DFT results

## CdAl3 (P-6m2)
r2SCAN results
bulk elastic modulus: 78 GPa

## 2H-Si
Tersoff (force field) results
bulk elastic modulus: 98 GPa
experiment: Si (diamond, Fd-3m): bulk modulus 98 GPa

## ordered Al0.5In1.5O3 (R3)
MACE-MPA-0 (machine-learned potential) results
bulk elastic modulus: 165 GPa

## ordered Si0.5Ge0.5 (P3m1)
GFN1-xTB (tight binding) results
bulk elastic modulus: 76 GPa

## Li2AuSn (F-43m), fixed Li2AuGe cell
PET-MAD-S 1.6 (machine-learned potential) results
bulk elastic modulus: 118 GPa

## ordered BiTe0.5Se0.5 (P3m1)
MACE-MPA-0+D3(BJ) (machine-learned potential) results
bulk elastic modulus: 43 GPa

## RuCo3PtSi10 (Imm2)
MACE-MPA-0 (machine-learned potential) results
bulk elastic modulus: 165 GPa

## rock-salt CsF (Fm-3m)
LDA results
bulk elastic modulus: 34 GPa
experiment: bulk modulus 23.5 GPa (NaCl structure, 298 K, adiabatic)

## face-centered cubic Pm
MACE-MPA-0 (machine-learned potential) results
bulk elastic modulus: 33 GPa
experiment: Pm (P63/mmc): bulk modulus 38 GPa (298 K)

## Li2NbAsO6 (R3)
MACE-MPA-0 (machine-learned potential) results
bulk elastic modulus: 74 GPa

## Ga5Al2PAs6 (R3m)
GFN1-xTB (tight binding) results
bulk elastic modulus: 54 GPa

## InBP2 (R3m)
PET-OMAD-S (machine-learned potential) results
bulk elastic modulus: 88 GPa

## Sc5GaN6 (C2/m), on the lattice of Sc5InN6
PBEsol results
bulk elastic modulus: 175 GPa

## ordered Sn0.5Ge0.5O2 (P-42_1m)
rigid-ion Morse (force field) results
bulk elastic modulus: 244 GPa

## Ni9In3C (P4/mmm)
MACE-MPA-0 (machine-learned potential) results
bulk elastic modulus: 156 GPa

## Fe5Co4Mn (P4/mmm)
MACE-MPA-0 (machine-learned potential) results
bulk elastic modulus: 179 GPa

## Zn2HfSiO6 (R3)
SevenNet-l3i5 (machine-learned potential) results
bulk elastic modulus: 134 GPa

## ordered Mg0.75Zn0.25O (Pm-3m)
SevenNet-l3i5 (machine-learned potential) results
bulk elastic modulus: 154 GPa

## Rb2TeCl6 (Fm-3m)
LDA results
bulk elastic modulus: 22 GPa

## Ge7C (Pmn2_1)
PBEsol results
bulk elastic modulus: 79 GPa

## rocksalt InN (Fm-3m), at 3 gigapascals
GFN1-xTB (tight binding) results
bulk elastic modulus: 140 GPa
experiment: InN (Fm-3m) at ambient pressure: bulk modulus 170 GPa

## wurtzite GaAs
GFN1-xTB (tight binding) results
bulk elastic modulus: 55 GPa
experiment: GaAs (F-43m): bulk modulus 75.4 GPa (298 K, adiabatic)

## Fe2Ni2N (P4/mmm)
MACE-MPA-0 (machine-learned potential) results
bulk elastic modulus: 146 GPa

## MoRu2Al (Fm-3m), fixed NbRu2Al cell
PBE results
bulk elastic modulus: 208 GPa

## ordered Ta0.5Nb0.5N (Pmm2)
PBEsol results
bulk elastic modulus: 351 GPa

## Cd8S2Se3Te3 (Pm)
PET-MAD-S 1.6 (machine-learned potential) results
bulk elastic modulus: 45 GPa

## C3Si7 (Imm2)
SevenNet-0 (machine-learned potential) results
bulk elastic modulus: 135 GPa

## SnSiGe2O8 (C2/c)
MACE-MPA-0 (machine-learned potential) results
bulk elastic modulus: 213 GPa

## MoTe2 (Pa-3)
PET-OMat-S (machine-learned potential) results
bulk elastic modulus: 74 GPa
experiment: MoTe2 (P63/mmc): bulk modulus 39.41 GPa (powder, synchrotron X-ray diffraction in a diamond anvil cell)

## Li2BiNbO6 (P4/m)
SevenNet-l3i5 (machine-learned potential) results
bulk elastic modulus: 115 GPa

## Hf2CAs (R-3m)
PET-OMAD-S (machine-learned potential) results
bulk elastic modulus: 169 GPa

## rock-salt TiC (Fm-3m)
AM05 results
bulk elastic modulus: 267 GPa
experiment: bulk modulus 247 GPa (initial value from lattice parameter compression, shock-based marker pressure scale, high-pressure X-ray diffraction)